Q: What does r²SCANh give for GaSe (P-6m2)?
A: The calculated largest energy gap near the Fermi level is 1.770 eV and the calculated electronic gap between occupied and empty levels is 1.770 eV.
When it is measured, the band gap is 2.1 eV (layered bulk, photoluminescence).

Q: What does HSE06@PBE give for the LuF$_{3}$(10$\bar{1}$0) surface (P$\bar{3}$m1, trigonal) (6.6 Å film)?
A: The EA is 1.57 eV.

Q: What does rev-vdW-DF2 give for the neutral point defect V$_\text{Se}$ in PdSeS (P2$_{1}$/c, monoclinic) (24-atom cell)?
A: The calculated electronic gap between occupied and empty levels is 0.000 eV.

Q: What does LDA give for the CaMgSi(001) surface (Pnma, orthorhombic) (4.1 Å film)?
A: The EA is 2.42 eV.

Task: estimate the PBE result for Ge substituting for Ga in Sc2InGaO6 (R3) (1 in 4) (remark: doubtful: it includes the strain energy of another functional's geometry).
Answer: substitutional energy 2.19 eV

Q: What does AM05 give for a neutral O vacancy (4-fold site) in Rb2Hf2O5 (P4/mmm) (36-atom cell, from the pure elements) (remark: doubtful: it includes the strain energy of another functional's geometry)?
A: The energy of formation is 6.27 eV.

Q: What does HSE06@PBE give for the vacancy-ordered double perovskite Cs$_{2}$SnCl$_{6}$(111) surface (Fm$\bar{3}$m, cubic) (18.6 Å film)?
A: The calculated E$_{gap}$ is 4.15 eV.
As measured, bulk Cs2SnCl6 (Fm-3m) has an optical gap of 4.89 eV (powder, diffuse reflectance).

Task: estimate the MACE-MPA-0+D3(BJ) (machine-learned potential) result for BiSb3Se2Te4 (Cm).
Answer: bulk modulus K 34 GPa

Task: estimate the PBEsol result for the neutral point defect Gd$_\text{i}$ in NaCl-type GdSb (32-atom cell).
Answer: displacement d$_{max}$ of the most displaced host atom 0.309 Å

Task: estimate the LDA result for the (11-20) surface of AlB2-type MgB2 (P6/mmm) (6.1 Å film).
Answer: density of states N(E) averaged over approximately E$_{F}$ ± 0.2 eV 0.291 states/eV per atom

Q: What does LDA give for the point defect P$_\text{Se}$ in MgCdSSe (Pmm2, orthorhombic) (1 in 8)?
A: The total spin magnetic moment of the cell is 0.969 Bohr magnetons and the highest spin magnetic moment among all atomic sites is 0.405 Bohr magnetons.

Q: What does BLYP give for WSiC$_{2}$ (P6$_{3}$mc, hexagonal)?
A: The density of states N(E) averaged over approximately E$_{F}$ ± 0.4 eV is 0.402 states/eV per atom.

Q: What does rigid-ion Morse (force field) give for the ordered Mg$_{0.2}$Zn$_{0.8}$O(100) surface (I$\bar{4}$, tetragonal) (14.4 Å film)?
A: The surface energy per unit area is 2.00 J/m².

Task: estimate the BLYP result for the point defect P$_\text{Se}$ in cubic PdSe$_{2}$ (1 in 16).
Answer: density of states N(E) averaged over approximately E$_{F}$ ± 0.4 eV 0.547 states/eV per atom

Q: What does SevenNet-0 (machine-learned potential) give for TiHfTaNbO$_{8}$ (P$\bar{1}$, triclinic) (remark: doubtful: the cell and its end members may not have kept one structure)?
A: The formation energy referenced to the C2/m phases of TiHf$_{2}$NbO$_{8}$ and TiTa$_{2}$NbO$_{8}$ is -0.678 meV atom⁻¹.

Q: What does PBE give for the (001) surface of diamond-cubic Ge (Fd-3m) (8.6 Å film, hydrogen-capped)?
A: The ionization potential (IP) is 4.86 eV.

Task: estimate the PBEsol result for the neutral point defect V$_\text{O}$ (next to 3 Mg and 1 Zn) in ordered Mg$_{0.5}$Zn$_{0.5}$O (P3m1, trigonal) (36-atom cell).
Answer: mean outward NN displacement Δr around the defect -0.065 Å and displacement d$_{max}$ of the most displaced host atom 0.304 Å

Task: estimate the AM05 result for Cs$_{2}$NaAgF$_{6}$ (I4/mmm, tetragonal) (remark: doubtful: it includes the strain energy of another functional's geometry).
Answer: formation energy referenced to the I4/mcm phases of CsAgF$_{3}$ and CsNaF$_{3}$ -148.9 meV atom⁻¹

Q: What does HSE06@PBE give for GaAl$_{5}$P$_{2}$As$_{4}$ (Cm, monoclinic)?
A: The calculated E$_{gap}$ is 2.09 eV.

Task: estimate the PET-MAD-S 1.6 (machine-learned potential) result for the RuIrZnSn(110) surface (P4mm, tetragonal) (8.8 Å film).
Answer: surface energy per unit area 1.51 J/m²

Q: What does PBEsol give for Cu (Fm-3m)?
A: The density of states N(E) averaged over approximately E$_{F}$ ± 0.4 eV is 0.285 states/eV per atom.

Task: estimate the r²SCAN+D3(BJ) result for the point defect I$_\text{Se}$ (site 1 of 2) in ordered GaSe$_{0.5}$S$_{0.5}$ (P3m1, trigonal) (1 in 8) (remark: doubtful: the moment doesn't fit the electron count, so bands are partly filled on this k-mesh).
Answer: total spin magnetic moment of the cell 0.778 Bohr magnetons and highest spin magnetic moment among all atomic sites 0.052 Bohr magnetons

Task: estimate the PBE0@PBE result for NaLiCdSiO$_{4}$ (Pmm2, orthorhombic).
Answer: calculated E$_{gap}$ 2.62 eV

Q: What does PBEsol give for a (100) film of Mg4ZnO5 (about 13 Å thick ({211} on the underlying cubic axes), with Sn for the outermost Mg)?
A: The ionization potential (IP) is 5.20 eV.